Ag5CuSn2 (Pmm2)
functional: MACE-MPA-0 (machine-learned potential)
formation enthalpy: 0.02 eV per atom

Br2N2VY (R3m)
functional: PBE+D3(BJ)
lattice constant a: 3.619 Å
c-axis lattice parameter: 28.47 Å
ρ_calc: 5.054 g/cm3
mean nearest-neighbour distance: 2.250 Å
shortest center-to-vertex distance in the Y coordination polyhedron: 2.214 Å
maximum first-shell bond length around yttrium: 2.336 Å

MoO6W (P4/mmm)
functional: PET-MAD-S 1.6 (machine-learned potential)
remark: without LO-TO splitting
highest-frequency Γ mode without LO–TO splitting: 890 1/cm

AuPb4Rh (I422), +2% biaxial strain in the (001) plane
functional: LDA
volume: 23.3 A^3/atom

AgBiO2 (R-3m), +1% biaxial strain in the (0001) plane
functional: PBE+D3(BJ)
volume: 19.1 A^3/atom

Sr2ZrPbO6 (P4/mmm)
functional: GGA-PBEsol
remark: doubtful
harmonic average of the effective mass of holes over crystal directions: 1.341 mₑ

PdCoGe2 (Pmn21)
functional: GGA-PBEsol
volume: 14.3 A^3/atom

CdHgS8Zn6 (P3m1)
functional: PBE+D3(BJ)
CBM effective mass: 0.17 mₑ

Bi2NbTa (Cm)
functional: r²SCAN
ρ_calc: 12.51 g/cm3
mean nearest-neighbour distance: 2.870 Å
lattice constant a: 13.15 Å
lattice constant b: 3.820 Å
c-axis lattice parameter: 7.642 Å
interaxial angle β in the conventional cell: 107.0 degrees

AgCuIn (P3m1), on the lattice of NiCuIn
functional: GGA-PBE
electronic DOS in a window of about ±0.2 eV centered on the Fermi energy: 0.219 states/eV per atom
mean magnitude of the group velocity on the Fermi surface: 12.77 10⁵ m/s

Ag (I4/mmm)
functional: GGA-PBEsol
electronic DOS in a window of about ±0.2 eV centered on the Fermi energy: 0.273 states/eV per atom
mean magnitude of the group velocity on the Fermi surface: 13.95 10⁵ m/s

Al3O6Sc (Cm), +1% biaxial strain in the (100) plane
functional: GGA-PBE
lattice constant a: 10.86 Å
lattice constant b: 2.989 Å
c-axis lattice parameter: 6.449 Å
ρ_calc: 3.664 g/cm3
mean nearest-neighbour distance: 1.880 Å
shortest center-to-vertex distance in the Al coordination polyhedron: 1.767 Å

GeSi (P3m1)
functional: HSE06
calculated band-gap energy: 1.23 eV
measured: Si0.5Ge0.5 (alloy, amorphous): optical gap 1.45 eV (film, hydrogenated a-Si,Ge:H, about 50 at.% Ge, glow discharge, Tauc plot)

MgO2 (I41/amd)
functional: PET-OMat-S (machine-learned potential)
ΔE relative to R-3m: 632.3 meV atom⁻¹

InTe (R3m), at 1.5 GPa
functional: optB86b-vdW
volume: 33.9 A^3/atom
measured: InTe (Fm-3m) at ambient pressure: volume 29.22 Å³/atom (diffraction)

STeZn2 (P3m1), P3m1 order with 38% unlike pairs
functional: GGA-PBE
calculated band-gap energy: 0.25 eV
measured: ZnS0.5Te0.5 (alloy): band gap 2.36 eV